Calculated properties

ordered Cd0.5Hg0.5O (space group P4/mmm); DFT-LDA; V/N: 13.1 A^3/atom; vs observed: Cd0.5Hg0.5O (C2/m): volume 15.04 Å³/atom (diffraction)
LiMg3La2Pd4 (space group C222); optB88-vdW; V/N: 21.2 A^3/atom
RbAu3S2 (space group P-3m1); MS1; V/N: 29.5 A^3/atom
cubic KTaO3, +1.5% biaxial strain in the (110) plane; PET-MAD-S 1.6 (machine-learned potential); V/N: 13.0 A^3/atom; vs observed: unstrained KTaO3 (Pm-3m): volume 12.69 Å³/atom (298 K, diffraction)
ordered YP0.75Sb0.25 (space group Cmmm); HSE06 hybrid DFT; V/N: 24.4 A^3/atom
ordered Zn0.5Hg0.5O (space group R-3m); r2SCAN meta-GGA; V/N: 13.5 A^3/atom
Ga5AlP4As2 (space group P3m1); DFT-LDA; V/N: 20.8 A^3/atom
TiN (space group R3m); r2SCAN+SOC; V/N: 9.6 A^3/atom; vs observed: TiN (Fm-3m): volume 9.51 Å³/atom (diffraction)
Ta3W (space group P4/mmm); rSCAN; V/N: 17.3 A^3/atom
Pt2Cu3Ni3 (space group Fmmm); rev-vdW-DF2; V/N: 12.3 A^3/atom
Cd2Zn2S3Se (space group Cmm2); MACE-MPA-0 (machine-learned potential); V/N: 23.9 A^3/atom
ZrSi2 (space group P6_222); DFT (PBEsol); V/N: 16.3 A^3/atom; vs observed: ZrSi2 (Cmcm): volume 16.79 Å³/atom (diffraction)
LaAg2Si2 (space group Fmmm); DFT (PBEsol); V/N: 19.1 A^3/atom; vs observed: LaAg2Si2 (I4/mmm): volume 19.63 Å³/atom (diffraction)
Hg4MgSeTe4 (space group R3m); N12; V/N: 33.8 A^3/atom
LaAlCN2O2 (space group P3m1); DFT-LDA; V/N: 12.8 A^3/atom
Ga2BiAs (space group R3m); r2SCAN meta-GGA; V/N: 27.3 A^3/atom
ordered Cs0.5K0.5Br (space group R-3m), at 1 GPa; HSE12; V/N: 40.0 A^3/atom
LaZnSi (space group P-6m2); DFT-LDA; V/N: 21.2 A^3/atom
VPt3 (space group Pm-3m), +1.5% uniaxial strain along [001]; r2SCAN meta-GGA; V/N: 14.9 A^3/atom; vs observed: unstrained VPt3 (Pm-3m): volume 14.49 Å³/atom (diffraction)
In2SeBrCl3 (space group Fmm2); DFT (PBEsol); V/N: 30.2 A^3/atom
V2Te (space group P4/nmm); r2SCAN+D3(BJ); V/N: 17.8 A^3/atom
Ca2Zn3Se3TeS (space group Cm); r2SCAN meta-GGA; V/N: 25.6 A^3/atom
PdSnSeS2 (space group C2/m); r2SCAN+rVV10; V/N: 24.4 A^3/atom
Y2C electride (space group R-3m), -1.6% biaxial strain in the (0001) plane; BEEF-vdW; V/N: 22.3 A^3/atom; vs observed: unstrained Y2C (R-3m): volume 22.71 Å³/atom (diffraction)